DFT results

| crystal | space group | observed | theory | remark | result |
|---|---|---|---|---|---|
| Ba3NiO4 (barium nickel oxide) | I4/mmm | - | r²SCAN+U | the magnetic order is undecided | largest atom-resolved magnetic moment 1.66 μB; magnetisation μ_0M 0.15 T; lowest energy among non-FM spin configurations, referenced to FM 0.0 meV per magnetic atom |
| Ba2CuTeO6 | I4/mmm | - | r²SCAN+rVV10 | - | largest atom-resolved magnetic moment 0.66 μB; magnetisation μ_0M 0.00 T; lowest energy among non-FM spin configurations, referenced to FM -23 meV per magnetic atom |
| MnPO4 | Cmcm | - | r²SCAN | - | largest atom-resolved magnetic moment 3.24 μB; magnetisation μ_0M 0.72 T; unsigned degree of spin polarisation at E_F 100 %; lowest energy among non-FM spin configurations, referenced to FM 5 meV per magnetic atom |
| LiFeF3 | Cmc21 | - | r²SCAN | - | largest atom-resolved magnetic moment 3.38 μB; magnetisation μ_0M 0.00 T; lowest energy among non-FM spin configurations, referenced to FM -18 meV per magnetic atom |
| Li3MoBr6 | P31m | - | r²SCAN+D4 | - | largest atom-resolved magnetic moment 1.81 μB; magnetisation μ_0M 0.00 T; lowest energy among non-FM spin configurations, referenced to FM -121 meV per magnetic atom |
| Fe-Co-Ni compound Fe2CoNi | Fm-3m | - | GGA-PBE | - | largest atom-resolved magnetic moment 2.80 μB; magnetisation μ_0M 2.03 T; unsigned degree of spin polarisation at E_F 82 %; lowest energy among non-FM spin configurations, referenced to FM 105 meV per magnetic atom |
| Cs3CuCoO5 (cesium copper cobalt oxide) | P-1 | - | r²SCAN | - | largest atom-resolved magnetic moment 2.86 μB; magnetisation μ_0M 0.26 T |
| trippkeite (CuAs2O4) | - | saturation moment per atom = 0.15 μB (tetragonal trippkeite (schafarzikite type), 1.85 K, SQUID magnetization) | r²SCAN | the magnetic order is undecided | largest atom-resolved magnetic moment 0.69 μB; magnetisation μ_0M 0.11 T |
| CeFe4B4 | P42/n | - | r²SCAN | - | largest atom-resolved magnetic moment 1.50 μB; magnetisation μ_0M 0.00 T; unsigned degree of spin polarisation at E_F 0.0 %; lowest energy among non-FM spin configurations, referenced to FM -30 meV per magnetic atom |
| BaMo2O4 (barium molybdenum oxide) | P2_1/m | - | r²SCAN+U | - | largest atom-resolved magnetic moment 1.72 μB; magnetisation μ_0M 0.00 T |
| NaVW2O8 (sodium vanadium tungsten oxide) | P1 | - | r²SCAN+U | - | largest atom-resolved magnetic moment 0.75 μB; magnetisation μ_0M 0.17 T; lowest energy among non-FM spin configurations, referenced to FM 1 meV per magnetic atom |
| BaNiF4 | Cmc21 | ordered moment = 2 μB (for Ni, roughly, at 4.2 K, by neutron diffraction, on a powder) | r²SCAN+U | - | largest atom-resolved magnetic moment 1.73 μB; magnetisation μ_0M 0.00 T; lowest energy among non-FM spin configurations, referenced to FM -30 meV per magnetic atom |
| CaCo4O5 (calcium cobalt oxide) | I-4 | - | r²SCAN+U | - | largest atom-resolved magnetic moment 2.44 μB; magnetisation μ_0M 0.00 T; lowest energy among non-FM spin configurations, referenced to FM -66 meV per magnetic atom |
| BaYMn2O6 | C2/m | - | r²SCAN | - | largest atom-resolved magnetic moment 2.97 μB; magnetisation μ_0M 0.71 T; unsigned degree of spin polarisation at E_F 100 %; lowest energy among non-FM spin configurations, referenced to FM 11 meV per magnetic atom |
| U11N9 | C2/m | - | r²SCAN | - | largest atom-resolved magnetic moment 1.57 μB; magnetisation μ_0M 0.00 T; unsigned degree of spin polarisation at E_F 0.0 %; lowest energy among non-FM spin configurations, referenced to FM -7 meV per magnetic atom |
| Li2V3O7 (lithium vanadium oxide) | P1 | - | r²SCAN+U | - | largest atom-resolved magnetic moment 0.78 μB; magnetisation μ_0M 0.00 T; lowest energy among non-FM spin configurations, referenced to FM -3 meV per magnetic atom |
| LiFeAs | Pnma | - | r²SCAN | - | largest atom-resolved magnetic moment 2.91 μB; magnetisation μ_0M 0.00 T; unsigned degree of spin polarisation at E_F 0.0 %; lowest energy among non-FM spin configurations, referenced to FM -189 meV per magnetic atom |
| Mg3Fe2O5 (magnesium iron oxide) | Cm | - | r²SCAN+U | the magnetic order is undecided | largest atom-resolved magnetic moment 3.58 μB; magnetisation μ_0M 0.06 T; unsigned degree of spin polarisation at E_F 82 %; lowest energy among non-FM spin configurations, referenced to FM -43 meV per magnetic atom |
| Tl3W2Br9 (thallium tungsten bromide) | Cm | - | r²SCAN+rVV10 | - | largest atom-resolved magnetic moment 1.26 μB; magnetisation μ_0M 0.00 T; lowest energy among non-FM spin configurations, referenced to FM -130 meV per magnetic atom |
| Ti-Mn compound Ti3Mn | Pm-3n | - | GGA-PBEsol | - | largest atom-resolved magnetic moment 1.73 μB; magnetisation μ_0M 0.00 T; unsigned degree of spin polarisation at E_F 0.0 %; lowest energy among non-FM spin configurations, referenced to FM -16 meV per magnetic atom |
| K4MnCl6 (potassium manganese chloride) | Im-3m | - | r²SCAN+U | the magnetic order is undecided | largest atom-resolved magnetic moment 4.51 μB; magnetisation μ_0M 0.00 T; lowest energy among non-FM spin configurations, referenced to FM 0.0 meV per magnetic atom |
| Li5CuO2(O2)3 | Amm2 | - | GGA-PBE | - | largest atom-resolved magnetic moment 0.34 μB; magnetisation μ_0M 0.00 T; unsigned degree of spin polarisation at E_F 0.0 %; lowest energy among non-FM spin configurations, referenced to FM 0.0 meV per magnetic atom |
| CrRuF6 (chromium ruthenium fluoride) | R-3 | - | r²SCAN+U | - | largest atom-resolved magnetic moment 2.43 μB; magnetisation μ_0M 0.24 T; lowest energy among non-FM spin configurations, referenced to FM -30.2 meV per magnetic atom |
| ZrCrP (zirconium chromium phosphide) | P-62m | - | r²SCAN | - | largest atom-resolved magnetic moment 2.38 μB; magnetisation μ_0M 0.57 T; unsigned degree of spin polarisation at E_F 36 %; lowest energy among non-FM spin configurations, referenced to FM 51 meV per magnetic atom |